{"formula": "ZnTe–5% MgTe solid solution with 10^19.55 cm⁻³ P doping, grown at 1000 °C (anion share 0.45)", "xc": "VASP (PBEsol with hybrid band edges)", "log10 of the holes per cm³": 19.53, "log10 of the compensating charge per cm³": 18.1, "supersaturation [eV]": 0.222}
{"formula": "Mg2PoTe", "sg": "P3m1", "xc": "r²SCAN+rVV10", "bulk modulus [GPa]": 36, "shear modulus [GPa]": 12, "Young's modulus [GPa]": 31}
{"formula": "Cu8Cs3Se6", "sg": "C2/m", "case": "(100) slab", "xc": "DFT-PBE", "work function [eV]": 3.21}
{"formula": "SnIn2Pt2", "sg": "P63/mmc", "xc": "DFT-r2SCAN", "density [g/cm³]": 11.53, "energy above competing phases [meV/atom]": 50, "cohesive energy [eV/atom]": 4.44, "states at Fermi level [per eV per atom]": 0.31}
{"formula": "Ru2AuAl3", "sg": "P4/mmm", "case": "partner: Fe(001)", "xc": "DFT-PBEsol", "work of adhesion to Fe(001) by PBEsol [J/m²]": 2.89, "wetting ratio with Fe(001) by PBEsol": 0.46}
{"formula": "BaSrCuSi", "sg": "Pmmn", "xc": "DFT-r2SCAN", "net moment [μB per atom]": 0.00}
{"formula": "+1.5%-strained GaInSb2", "xc": "DFT-PBEsol", "energy above the binaries [meV per atom]": 15.6}
{"formula": "Hg3Te2", "sg": "P-3m1", "case": "(10-13) slab", "xc": "DFT-r2SCAN", "remark": "perhaps lowered by a distortion", "surface energy [J/m²]": 0.03}
{"formula": "La4Sn3Sb8", "sg": "C2/m", "case": "(100) surface", "xc": "r²SCAN+rVV10", "work function [eV]": 4.60}
{"formula": "Ru2BaGeAs", "sg": "I4mm", "xc": "DFT-r2SCAN", "net moment [μB per atom]": 0.00}
{"formula": "SrIr2", "sg": "Fd-3m", "xc": "DFT-r2SCAN", "energy of formation [eV per atom]": -0.33}
{"formula": "Cu2SrO2", "sg": "I41/amd", "xc": "the study of doping limits (r²SCAN, against HSE06's band edges)", "p-type doping limit above the valence-band top [eV]": 0.01, "n-type doping limit below the conduction-band bottom [eV]": 1.71}
{"formula": "CuNa2KO2", "sg": "I4mm", "xc": "r²SCAN+rVV10", "volume [Å³ per atom]": 16.5}
{"formula": "CsCl-type LiPd", "sg": "Pm-3m", "case": "(210) surface", "xc": "r²SCAN+rVV10", "work function [eV]": 3.76}
{"formula": "Pt3Ga7", "sg": "Im-3m", "xc": "r²SCAN+rVV10", "density [g/cm³]": 10.59, "cohesive energy [eV/atom]": 4.51, "states at Fermi level [per eV per atom]": 0.23}
{"formula": "C15 Be2Cu", "case": "(111) slab", "xc": "DFT-PBE", "surface energy [J/m²]": 2.29}
{"formula": "−1% strained Cu(111) at 100 Pa and 165 °C", "xc": "RPBE", "remark": "counted from water less hydrogen", "energy of adsorbed O [eV]": 1.10}
{"formula": "CrOBr", "sg": "Pmmn", "xc": "r²SCAN+rVV10", "energy of formation [eV per atom]": -1.80}
{"formula": "TiN: the TiN(001) surface with 1 Cl, 1 O and 1 Ti added, structure 3016f4", "xc": "Our DFT code (PBEsol)", "energy from the start [eV]": 0.47}
{"formula": "CeRbO2F", "sg": "P4/mmm", "xc": "r²SCAN+rVV10", "computed band gap [eV]": 2.25}
{"formula": "Y8Ca3N9H2", "sg": "C2/m", "xc": "r²SCAN+rVV10", "net moment [μB per atom]": 0.00}
{"formula": "SnPtTb", "sg": "Pnma", "xc": "DFT-r2SCAN", "volume [Å³ per atom]": 21.9}
{"formula": "FeB-type YNi", "sg": "Pnma", "experimental value": "volume = 20.34 Å³/atom (diffraction)", "xc": "DFT-r2SCAN", "volume [Å³ per atom]": 20.1}
{"formula": "NiHfF8", "sg": "C2/m", "xc": "r²SCAN+rVV10", "volume [Å³ per atom]": 12.0}